DFT-PBE predicts that In$_2$NAs (space group #160) (biaxially strained by -3% in the (0001) plane, cell otherwise fixed) has a density of states within about 0.2 eV of the Fermi level of 0.196 states/eV per atom, a mean Fermi velocity of 3.847 10⁵ m/s, an energy relative to the unstrained cell of 20.12 meV/atom and a mean in-plane stress, positive in tension of -5.168 GPa. PW91 gives ordered W$_{0.5}$Mo$_{0.5}$O$_3$ (space group #123) (remark: doubtful) a density of states within about 0.2 eV of the Fermi level of 0.076 states/eV per atom. PW91 gives Zr$_2$Ni (space group #140) (at 4.5 gigapascals) a density of states within about 0.2 eV of the Fermi level of 1.042 states/eV per atom. DFT (LDA) gives CuInPI (space group #24) (biaxial ε$_∥$ = +3%, (100) plane) an energy relative to the unstrained cell of 6.960 meV/atom and a mean in-plane stress, positive in tension of 1.383 GPa. DFT-PBEsol predicts that GeBiSbS$_4$ (space group #119) has a formation energy of -0.22 eV per atom. DFT-r2SCAN gives AgCd2GaS4 (space group Pmn21) a computed smallest direct gap of 1.563 eV. When it is measured, the band gap is 2.28 eV (single crystal, 297 K, optical absorption edge). DFT-PBE gives PtCuNi (space group #216) a volume of 14.9 Å³ per atom. optB88-vdW gives CaAgCoAs$_2$ (space group #119) (biaxial ε$_∥$ = -1.5%, (001) plane) a density of states within about 0.4 eV of the Fermi level of 0.738 states/eV per atom and a largest spin moment on one atom of 1.244 μB. DFT (LDA) gives ScAu$_2$ (space group #139) a formation energy of -0.86 eV per atom. Experiment gives it a formation enthalpy of -250.2 kJ/mol, or -0.8644 eV/atom (high-temperature direct synthesis calorimetry). DFT-PBE predicts that cesium tetrachloropalladate(II) (space group #123) has a volume of 39.2 Å³ per atom. Experiment gives it a volume of 36.76 Å³/atom (diffraction). DFT-PBE gives MgCd$_2$S$_3$ (space group #186) a computed band gap of 1.59 eV. MEAM (force field) predicts that austenite (iron) (remark: not the ground state) has a shear modulus (Hill average) of 42.90 GPa, a Young's modulus (Hill average) of 118.8 GPa, an energy relative to the hcp structure of 18.61 meV/atom, a Poisson's ratio (Hill average) of 0.385, a longitudinal speed of sound in a polycrystal of 5.399 km/s and a transverse speed of sound in a polycrystal of 2.334 km/s. When it is measured, the Young's modulus is 120 GPa (austenite (fcc), 1185 K, dynamic technique). When Fe (Im-3m) is measured, the shear modulus is 80 GPa (99.9+% purity), the Poisson's ratio is 0.291 (treated as isotropic solid), the longitudinal speed of sound is 5950 m/s (polycrystal, electrolytic) and the transverse speed of sound is 3.22 km/s (soft iron). PET-OMAD-S (machine-learned potential) predicts that InGa5AsSb5 (space group Cm) has a volume of 28.4 Å³ per atom. DFT-r2SCAN gives CuSn$_8$Sb (space group #21) (remark: doubtful) a density of states within about 0.2 eV of the Fermi level of 0.524 states/eV per atom. PBEsol+D3 predicts that BPTe$_4$ (space group #23) has a computed band gap of 0.00 eV. PET-OMat-S (machine-learned potential) predicts that BaCaVO$_4$ (space group #107) (biaxial ε$_∥$ = -3%, (100) plane) has a volume of 13.9 Å³ per atom. DFT-r2SCAN predicts that magnesium (space group #225) has an elastic constant C44 of 29.71 GPa, a Poisson's ratio (Hill average) of 0.324, a longitudinal speed of sound in a polycrystal of 5.825 km/s, a transverse speed of sound in a polycrystal of 2.971 km/s and an elastic Debye temperature of 350.9 K. In experiments on Mg (A3, P63/mmc), the Poisson's ratio is 0.291 (298 K). In experiments on Mg (P63/mmc), the longitudinal speed of sound is 5.77 km/s (mean value), the transverse speed of sound is 3132 m/s (polycrystal, 298 K, as-extruded, textured, shear polarised along extrusion direction, ultrasonic pulse) and the Debye temperature is 320 K (calorimetric, from Cv measurements). DFT-PBE predicts that RuCo$_7$ (space group #38) (+2% axial strain along [010] at fixed cross-section) has a mean distance to the nearest neighbour of 2.484 Å, a shortest distance from Ru to its first shell of neighbours of 2.530 Å and a longest distance from Ru to its first shell of neighbours of 2.574 Å. DFT-PBE gives AlSc2N3 (space group Immm) a volume of 10.6 Å³ per atom. DFT-r2SCAN predicts that Pb₂HfRuO₆ (space group I4/m) (ε_biax = +2.4% in the (110) plane) has a magnetic moment of 0.20 μB per atom. DFT-PBE gives dinickel germanide (space group #194) a formation energy of -0.28 eV per atom. In experiments on Ni2Ge (Pnma), the formation enthalpy is -26.3 kcal/mol (298 K). PBE+D3(BJ) gives WSSe (space group #8) (biaxially strained by +1.6% in the (100) plane, cell otherwise fixed) a computed smallest direct gap of 1.408 eV. As measured, WSSe (alloy, P63/mmc) has an optical gap of 1.77 eV (1 layer, micro-photoluminescence peak). DFT-r2SCAN gives Ru$_2$PtNi (space group #99) (biaxial ε$_∥$ = +2.4%, (001) plane) a density of states within about 0.2 eV of the Fermi level of 1.253 states/eV per atom, a mean Fermi velocity of 3.693 10⁵ m/s, an energy relative to the unstrained cell of 17.02 meV/atom and a mean in-plane stress, positive in tension of 8.463 GPa. DFT-PBEsol predicts that CaMgS$_2$ (space group #123) has an energy relative to the R-3m order of 45.05 meV/atom.